BaLa2CoS5 (I4/mcm): calculated and measured properties

Volume
- calculated, r²SCAN: 24.09 Å³/atom
- calculated, GGA-PBE: 23.96 Å³/atom
- experiment: 23.61 Å³/atom (diffraction)